HfSi3O8 in No. 10 | DFT (PBE) | volume per atom: 9.2 Å3/atom
AuAg2I3 in No. 63 | vdW-DF-C09 (remark: doubtful: it relaxed to a cell whose proportions differ from the given one's by over 8%) | volume per atom: 27.7 Å3/atom
SnCd4S4Se in No. 160 | rev-vdW-DF2 (remark: doubtful) | volume per atom: 21.5 Å3/atom
Cd2SSe in P3m1 | Stillinger-Weber (force field) | volume per atom: 26.2 Å3/atom
CsPtNiF6 in No. 74 | PBE+U | volume per atom: 17.2 Å3/atom
anti-Ruddlesden-Popper Sr4Sb2O | DFT (PBE) | volume per atom: 31.1 Å3/atom
Mg4ZnO5 in No. 139 | DFT-LDA | volume per atom: 9.3 Å3/atom
HfZr3O8 in No. 47 | DFT (PBE) | volume per atom: 11.1 Å3/atom
CdMgSSe in No. 156, (0001) plane strained biaxially by -0.75% | PET-MAD-S 1.6 (machine-learned potential) | volume per atom: 25.5 Å3/atom
TaNbN2 in No. 164, (0001) plane strained biaxially by +1.2% | DFT (PBE) | volume per atom: 10.9 Å3/atom
BiSbCr2O6 in No. 146 | PET-OMat-S (machine-learned potential) | volume per atom: 13.1 Å3/atom
SrPbTi2O6 in No. 225 | DFT (PBEsol) | volume per atom: 11.9 Å3/atom
Rb2SnI6 in No. 225, (001) plane strained biaxially by +1.2% | PET-MAD-S 1.6 (machine-learned potential) | volume per atom: 43.7 Å3/atom [expt.: unstrained Rb2SnI6 (Fm-3m): volume = 43.36 Å³/atom (diffraction)]
Cd4Te3Se in No. 221 | SevenNet-0 (machine-learned potential) | volume per atom: 27.7 Å3/atom
wolframite NiWO4 | r2SCAN meta-GGA | volume per atom: 10.6 Å3/atom [expt.: volume = 10.65 Å³/atom (diffraction)]
AgCuNiSn in No. 25 | PET-OMat-S (machine-learned potential) (remark: doubtful: it relaxed to a cell whose proportions differ from the given one's by over 8%) | volume per atom: 15.5 Å3/atom
SrCdS2O8 in Amm2 | DFT (PBEsol) | volume per atom: 13.3 Å3/atom
NbGeSiO6 in P2 | MACE-MPA-0 (machine-learned potential) (remark: doubtful: it relaxed to a cell whose proportions differ from the given one's by over 8%) | volume per atom: 17.8 Å3/atom
Zr2NbN3 in P-3m1 | DFT (PBEsol) | volume per atom: 11.3 Å3/atom
Ga2AlAs3 in No. 156 | GFN1-xTB (tight binding) | volume per atom: 23.2 Å3/atom
D023 ZrAl3 in No. 139, (001) plane strained biaxially by -2% | EAM (force field) | volume per atom: 18.4 Å3/atom [expt.: unstrained ZrAl3 (I4/mmm): volume = 17.28 Å³/atom (diffraction)]
LaHg2 in No. 191 | r2SCAN meta-GGA | volume per atom: 26.7 Å3/atom [expt.: volume = 25.83 Å³/atom (diffraction)]
L12 Pt3Zn | DFT (PBEsol) | volume per atom: 14.5 Å3/atom [expt.: volume = 14.75 Å³/atom (diffraction)]
AgCrS2 in No. 160, -1.5% [1-100] uniaxial strain | DFT (PBEsol) | volume per atom: 17.3 Å3/atom [expt.: unstrained AgCrS2 (R3m): volume = 18.11 Å³/atom (diffraction)]
AlNbO4 in P-4m2, at 10 GPa | CHGNet 0.3.0+D3(BJ) (machine-learned potential) | volume per atom: 9.5 Å3/atom
Ge2Si3 in No. 8 | DFT (PBE) | volume per atom: 21.8 Å3/atom
K2BiSbO6 in R3, -1.5% biaxial strain in the (10-10) plane | MACE-MPA-0 (machine-learned potential) | volume per atom: 16.5 Å3/atom
Cd4SSe2Te in No. 25, -2% [010] uniaxial strain | DFT (PBEsol) | volume per atom: 28.6 Å3/atom
SiGe2N4 in No. 11, (010) plane strained biaxially by +2% | PET-OMat-S (machine-learned potential) | volume per atom: 12.4 Å3/atom
MgZn3S4 in No. 6 | DFT (PBEsol) | volume per atom: 20.0 Å3/atom
half-Heusler LuNiBi | DFT (PBEsol) | volume per atom: 20.9 Å3/atom
PdNiGeSi in Pmn21 | DFT (PBE) | volume per atom: 14.5 Å3/atom